According to r²SCAN, Nb3GaN [Cmcm] has a cell length a of 3.301 angstrom, a lattice parameter b of 10.56 angstrom, a c-axis length of 8.327 angstrom, a mass density of 8.293 g/cm³, an average distance from each atom to its closest neighbor of 2.270 angstrom and a shortest Nb nearest-neighbour distance of 2.140 angstrom.
When unstrained Ba3Nb2O8 (R-3m) is measured, a = 6.048, c = 21.289 Å (diffraction). At the r²SCAN level, palmierite-type Ba3Nb2O8 [R-3m, #166] (biaxially strained by +1% in the (0001) plane) shows a cell length a of 6.120 angstrom, a c-axis length of 21.21 angstrom, a mass density of 5.255 g/cm³, an average distance from each atom to its closest neighbor of 2.029 angstrom, a shortest Ba nearest-neighbour distance of 2.560 angstrom and a maximum first-shell bond length around barium of 2.786 angstrom.
When La3FeInS7 (P63) is measured, a = 10.128, c = 6.286 Å (173 K, diffraction). According to GGA-PBEsol, La3FeInS7 [P63] (remark: not the ground state) has a cell length a of 10.01 angstrom, a c-axis length of 6.247 angstrom, a mass density of 4.973 g/cm³ and an average distance from each atom to its closest neighbor of 2.540 angstrom.
In the lab, HfS2 (P-3m1) shows a = 3.63, c = 5.86 Å (1T layered) and a density of 6.03 g/cm³. According to HSE06+D3, 1T-hafnium disulphide has a cell length a of 3.616 angstrom, a c-axis length of 6.023 angstrom, a mass density of 5.907 g/cm³, an average distance from each atom to its closest neighbor of 2.532 angstrom, a shortest S nearest-neighbour distance of 2.532 angstrom and a maximum first-shell bond length around sulfur of 2.532 angstrom.